[HSE06] w-boron nitride in P63mc, #186, (11-20) in-plane biaxial strain of +1%: calculated minimum direct band gap = 9.804 eV [experiment: BN (hexagonal (layered), P63/mmc): smallest direct gap 6.42 eV (film, 300 K, photocurrent excitation spectroscopy)]
[mBJ] MgHg2O3 in P3m1, #156: calculated minimum direct band gap = 0.145 eV
[HSE06] Mg2SnSiN4 in I-42m, at 15 GPa: calculated minimum direct band gap = 3.781 eV
[GW (G₀W₀@HSE06)] NBrCl in P-1, #2, (100) in-plane biaxial strain of +0.8%: calculated minimum direct band gap = 5.092 eV
[PBEsol+U] ZnHfF6 in R-3, #148, at the lattice parameters of ZnTiF6: calculated minimum direct band gap = 7.043 eV
[TPSSh] CsKH2I4 in I422, #97: calculated minimum direct band gap = 4.666 eV
[AM05] Zn2AlPN4 in I-4, #82: calculated minimum direct band gap = 3.580 eV
[B1WC] 3R beta-CuCNS in R3m, #160: calculated minimum direct band gap = 3.700 eV [experiment: CuCNS (rhombohedral beta-CuCNS, R3m): smallest direct gap 3.84 eV (film, UV-vis absorption)]
[HISS] Pb3Sn2S4Se in R3m, #160, under biaxial strain of +1.6% in the (0001) plane, other dimensions fixed: calculated minimum direct band gap = 0.681 eV
[DD-RSH-CAM] RbHBrI in Pm, #6, at the lattice parameters of CsHBrI: calculated minimum direct band gap = 6.460 eV
[HSE06] Cu2ZnPbSe4 in I-4, at 6 GPa (remark: doubtful): calculated minimum direct band gap = 0.201 eV
[HISS+SOC] KTlSeS in Ima2, #46, uniaxial strain ∥ [010]: +0.75%: calculated minimum direct band gap = 2.386 eV